First-principles data

## AgMnO<sub>2</sub> (#12), (100) biaxial strain, ε = +2%
DFT-PBEsol results
remark: not the ground state; without LO-TO splitting
top zone-centre optical mode: 557 1/cm

## Sc<sub>2</sub>RhPd (#123)
MACE-MPA-0 (machine-learned potential) results
remark: without LO-TO splitting
top zone-centre optical mode: 243 1/cm

## YVOSe<sub>2</sub> (#12), pressurized to 2.5 GPa
DFT-r2SCAN results
remark: without LO-TO splitting
top zone-centre optical mode: 509 1/cm

## KInO2 (P63/mmc), +1% biaxial strain in the (11-20) plane
r2SCAN+D4 results
remark: without LO-TO splitting
top zone-centre optical mode: 513 1/cm

## BN (#187), uniaxial strain ε = +0.5% along [0001]
vdW-DF-cx results
remark: without LO-TO splitting
top zone-centre optical mode: 1386 1/cm
experimental value: unstrained BN (hexagonal layered (h-BN), P63/mmc): highest zone-centre phonon = 1365 cm⁻¹ (powder, Raman spectroscopy)

## FePS (#14)
DFT-PBEsol results
remark: without LO-TO splitting
top zone-centre optical mode: 498 1/cm

## Cs3Rb2CuSb2 (R-3m)
DFT-r2SCAN results
remark: without LO-TO splitting
top zone-centre optical mode: 231 1/cm

## InSbO<sub>3</sub> (#160)
DFT-r2SCAN results
remark: without LO-TO splitting
top zone-centre optical mode: 686 1/cm